Crystal, Space group, System, Method, Remark, Result, lab value
PbGeI4, C2/m, "sheet, 2 layers", DFT (LDA), -, computed smallest direct gap 2.237 eV, -
orthorhombic AgRbO2, "Cmcm, orthorhombic", -, HISS, -, computed smallest direct gap 4.024 eV, -
rhombohedral potassium lanthanum sulfide (KLaS2), "R-3m, rhombohedral", "(11-20) surface plane, 8.5 Å film", GW (G₀W₀@r2SCAN), -, computed smallest direct gap 4.872 eV, -
tetragonal AlZn2AgSe4, "I-42m, tetragonal", "(100) surface plane, 14.4 Å film", vdW-DF-cx, -, computed smallest direct gap 1.057 eV, -
monoclinic SnPdSe4, "C2/m, monoclinic", "sheet, 4 layers", DFT (LDA), -, computed smallest direct gap 0.736 eV, -
monoclinic AgNaF2, "C2/m, monoclinic", "(100) surface plane, 13.6 Å film", r2SCAN+D4, -, computed smallest direct gap 2.607 eV, -
orthorhombic Ag2GeS2Te, "Imm2, orthorhombic", -, optB88-vdW, doubtful: the gap is so narrow that the bands may be crossed or inverted, computed smallest direct gap 0.070 eV, -
monoclinic ZrCu2Na2S4, "C2/m, monoclinic", "(001) surface plane, 6.5 Å film", DFT-HSE06, -, computed smallest direct gap 1.038 eV, -
orthorhombic HfSr2Te4, "Pbam, orthorhombic", "(010) surface plane, 13.1 Å film", DFT-HSE06, -, computed smallest direct gap 1.446 eV, -
orthorhombic HgTlCl3, "Pnma, orthorhombic", "(001) surface plane, 13.9 Å film", HISS, -, computed smallest direct gap 4.283 eV, "bulk HgTlCl3 (Pnma): band gap = 2.74 eV (single crystal, 292 K, optical absorption edge)"
monoclinic Al2MgGeO6, "C2/c, monoclinic", -, DFT-HSE06, -, computed smallest direct gap 4.586 eV, -
monoclinic AlGaSe3, "C2/m, monoclinic", "sheet, 1 layer", HSE06+D3(BJ), -, computed smallest direct gap 2.740 eV; hole mass (harmonic mean over directions) 2.423 m_e, -
tetragonal ZnCd2SeTe2, "I-4m2, tetragonal", "(100) surface plane, 4.4 Å film", DFT-PBEsol, -, computed smallest direct gap 1.782 eV, -
monoclinic W2Se3Te, "P2/m, monoclinic", "sheet, 2 layers", HSE06+D3(BJ), -, computed smallest direct gap 1.795 eV; hole mass (harmonic mean over directions) 0.893 m_e, -
monoclinic InZnCsP2, "C2/m, monoclinic", "(100) surface plane, 13.3 Å film", HISS+SOC, -, computed smallest direct gap 1.672 eV, -
Ba2MgF6, P-3m1, -, HSE12+SOC, -, computed smallest direct gap 10.33 eV; hole mass (harmonic mean over directions) 1.631 m_e, -